Computed values

r²SCAN+SOC gives Bi replacing Sn (Bi_Sn) (site 1 of 2) in tetragonal Pd12AgSn3 in P4/mmm (1/6 substitution) (remark: doubtful: it includes the strain energy of another functional's geometry) a substitution energy E_sub of 1.2 eV.
PBEsol gives orthorhombic Hf8InGaC4Te2 in Imm2 a formation energy from the elements of -0.8 eV per atom.
EAM (force field) gives triclinic Ni3Fe2Pt in P1 a volume per atom of 11 Å3/atom.
HSE12 predicts that F replacing O (F_O) (site 3 of 6) in monoclinic BaV3O8 in P2_1/m (1/32 substitution) (remark: doubtful) has a computed largest Eg near the Fermi energy of 3.174 eV.
LDA predicts that the (110) surface of MgTm in Pm-3m (5.4 Å film) (remark: doubtful: it includes the strain energy of another functional's geometry) has a surface energy of 0.8 J m⁻².
HSE06 gives the (11-20) surface of MgLaPt4Al2 in R-3m (4.3 Å film) a work function of 4.2 eV.
WC gives a neutral Ca interstitial (Ca_i) in tetragonal Ca2Ag5Zn2 in P4/mmm (simulation box of 36 atoms) a DOS near EF (about ±0.4 eV) of 0.393 states/eV per atom.
r2SCAN predicts that a (100)-oriented tetragonal BaCo2B2 surface in I4/mmm (film thickness 12.6 Å) has a DOS near EF (about ±0.2 eV) of 0.528 states/eV per atom.
PBEsol gives Cu replacing Au (Cu_Au) in trigonal PtAuGa2 in P-3m1 (1/9 substitution) a DOS near EF (about ±0.4 eV) of 0.357 states/eV per atom.
BEEF-vdW gives monoclinic Mo2P3As in Cm (remark: doubtful: it includes the strain energy of another functional's geometry) a formation energy from the elements of -0.4 eV per atom.
r²SCAN+rVV10 predicts that a neutral vacancy on the O sublattice (V_O) (3-fold site) in monoclinic Li2NiCuO4 in P2/m (simulation box of 32 atoms) has a DOS near EF (about ±0.4 eV) of 0.122 states/eV per atom, a degree of spin polarisation around EF of -13.62 % and a maximum atom-resolved spin moment of 0.775 μB.
HSE06 gives rhombohedral Ta8Cr15Mo in R-3m a DOS near EF (about ±0.4 eV) of 0.627 states/eV per atom.
r2SCAN gives the (10-10) surface of ScRuIn in P-62m (17.5 Å film) a mean nearest-neighbor separation of 2.719 angstrom, a geometric slab thickness excluding atomic radii of 16.34 angstrom and a minimum nearest-neighbour distance of 2.649 angstrom.
r²SCAN+SOC predicts that trigonal Ti3WAl2C2 in P3m1 has a DOS near EF (about ±0.2 eV) of 0.351 states/eV per atom.
r2SCAN gives neutral interstitial H (H_i) in cubic Ba2MgSeO6 in Fm-3m (simulation box of 40 atoms) a maximum atomic displacement in the host lattice of 0.346 angstrom.
PBEsol predicts that a (101)-oriented tetragonal U2O2Te surface in I4/mmm (film thickness 3.7 Å) has a mean nearest-neighbor separation of 2.335 angstrom, a geometric slab thickness excluding atomic radii of 2.125 angstrom and a minimum nearest-neighbour distance of 2.164 angstrom.
optPBE-vdW predicts that a (100)-oriented tetragonal MgLa2SiO6 surface in I4/m (film thickness 5.4 Å) has an ionisation energy of 5.8 eV.
PBEsol predicts that a (101)-oriented tetragonal Ca3Ag2Zn surface in P4/mmm (film thickness 3.4 Å) has a computed band gap Eg of 0.0 eV.
r2SCAN predicts that a (100)-oriented tetragonal AgCuTl2Cl6 surface in I4/mmm (film thickness 10.3 Å) has a surface energy of 0.2 J m⁻².
r2SCAN gives monoclinic Zr8C3N2 in C2/m a volume per atom of 16 Å3/atom.
PBEsol gives Mo substituting for As in BaPtAs2O8 in P-3 (1 in 6) a total magnetic moment per cell of 1 μB and a maximum atom-resolved spin moment of 0.232 μB.
TASK predicts that N replacing O (N_O) (4-fold site) in cubic Zr3TiO8 in P-43m (12.5% N doping) has a total magnetic moment per cell of 1 μB and a maximum atom-resolved spin moment of 0.273 μB.
SG4 gives Cd replacing Sc (Cd_Sc) (15-fold site) in hexagonal Sc5Si3 in P6_3/mcm (1/20 substitution) a DOS near EF (about ±0.4 eV) of 0.680 states/eV per atom.
r2SCAN gives a (11-20)-oriented rhombohedral MgTiN2 surface in R-3m (film thickness 13.5 Å) an ionisation energy of 4.2 eV.
PBEsol gives a (10-11)-oriented rhombohedral CaTiO3 surface in R-3 (film thickness 8.7 Å) an ionisation energy of 5.0 eV.
PBEsol gives monoclinic Na5H4F in C2/m a lowest Γ-point phonon frequency excluding acoustic modes (imaginary reported as negative) of 119.1 cm⁻¹.
HSE06 predicts that Ni2SiO4 spinel has a computed largest Eg near the Fermi energy of 4.654 eV, a computed electronic gap between occupied and empty levels of 4.654 eV and a maximum atom-resolved spin moment of 1.742 μB. In experiments on Ni2SiO4 (Pnma), the ordered moment is 2.03 μB (for Ni, 2 K, neutron powder diffraction).
r2SCAN gives cubic CsLi3Nb4S12 in Im-3 a formation energy from the elements of -1.1 eV per atom.
LDA gives S substituting for O (site 2 of 4) in KIO3 in R3 (1 in 24) a computed largest Eg near the Fermi energy of 2.410 eV and a computed electronic gap between occupied and empty levels of 2.410 eV. When undoped KIO3 (P1) is measured, the optical gap is 4.02 eV (single crystal, 298 K, optical absorption edge).
r2SCAN predicts that a (001)-oriented monoclinic Ti4W surface in P2_1/m (film thickness 13.8 Å) has a surface energy of 2.1 J m⁻².
r2SCAN gives cubic Ta3Pd in Pm-3n a lattice parameter a of 5.165 angstrom.
HSE06 predicts that Ge replacing Te (Ge_Te) in TlSe-type InGaTe2 (1/16 substitution) has a substitution energy E_sub of 2.1 eV.